First-principles data

According to PBE0, CsCl-type TlCl has a calculated VBM–CBM gap of 3.58 eV. Experiment gives it a band gap of 3.2 eV (cubic). At the r2SCAN level, praseodymium ruthenium boride (PrRu3B2) (space group P6/mmm, #191) (remark: 4f levels left out) shows a calculated VBM–CBM gap of 0.00 eV. According to HSE06, ordered Mg0.5Cd0.5O (space group Pna2_1, #33) has a calculated VBM–CBM gap of 2.89 eV. At the r2SCAN level, ordered Mg0.5Cd0.5Ag3 (space group Pmm2, #25) shows a calculated VBM–CBM gap of 0.00 eV. At the HSE06 level, AgAl3As2Te2 (space group P-4m2) shows a calculated VBM–CBM gap of 1.53 eV. At the HSE06 level, bismuth cadmium selenide (Bi4CdSe7) (space group P-3m1, #164) shows a calculated VBM–CBM gap of 0.89 eV. At the r2SCAN+rVV10 level, zinc arsenide (ZnAs2) (space group I4_122, #98) shows a calculated VBM–CBM gap of 0.73 eV. In experiments on ZnAs2 (P21/c), the band gap is 0.98 eV (300 K, exciton line in transmission plus binding energy). At the r2SCAN+rVV10 level, Ba3Te2O9 (space group R-3c, #167) shows a calculated VBM–CBM gap of 3.40 eV. At the r2SCANh level, cubic GaAs shows a calculated VBM–CBM gap of 1.49 eV. As measured, it has a band gap of 1.42 eV (zincblende, 300 K, spectroscopic ellipsometry). According to r2SCANh, lanthanum silver oxide (LaAgO2) (space group R-3m, #166) has a calculated VBM–CBM gap of 4.05 eV. According to HSE06, Sr8Bi4OF2 (space group I4/mmm) has a calculated VBM–CBM gap of 1.46 eV. At the PBE0 level, Ti3SnO8 (space group Cmmm) shows a calculated VBM–CBM gap of 4.18 eV. At the r2SCAN+rVV10 level, potassium tantalum selenide (KTa2Se4) (space group Pm, #6) shows a calculated VBM–CBM gap of 0.00 eV. At the B3LYP level, Cu2SiS3 (space group Cmc2_1, #36) shows a calculated VBM–CBM gap of 2.72 eV. In the lab, Cu2SiS3 (phase not stated) shows a band gap of 2.56 eV. According to HSE06, gallium sulfide (GaS2) (space group P-1, #2) has a calculated VBM–CBM gap of 2.15 eV. According to r2SCAN, titanium gallium oxide (Ti6Ga2O) (space group Fm-3m, #225) has a calculated VBM–CBM gap of 0.13 eV.